According to GGA-PBE, a (110)-oriented CuSn₄ surface (space group #68) (11.3 Å thick layer) has a calculated band gap of 0.00 eV.
According to GGA-PBEsol, ordered In₀.₂₅Al₀.₂₅Ga₀.₅ (space group #47) has a calculated band gap of 0.00 eV.
According to GGA-PBE, Cu2SO5 (space group C2/m) has a calculated band gap of 0.00 eV.
At the TPSS level, r-BN (space group R3m) shows a calculated band gap of 4.21 eV. Experimentally, it has an optical gap of 5.95 eV (3-layer polytype, 8 K, micro-photoluminescence).
According to HSEsol, the (11-20) surface of Al2AsSb (space group P3m1) (4.2 Å film) has a calculated band gap of 2.35 eV.
At the HSE level, a 2D sheet of NbSe₂Br₂ (space group #2) (2-layer-thick film) shows a calculated band gap of 1.87 eV.
At the PBE0@PBE level, a sheet of SiH (space group P-3m1) (5 layers) (remark: doubtful: differences from other cells or methods may come from unequal k-meshes, smearings or other settings) shows a calculated band gap of 3.45 eV.
According to HSE, a 2D sheet of MnPS₃ (space group #12) (2-layer-thick film) (remark: not the ground state) has a calculated band gap of 1.90 eV. Experimentally, bulk MnPS3 (monoclinic, C2/m) has a band gap of 3.0 eV.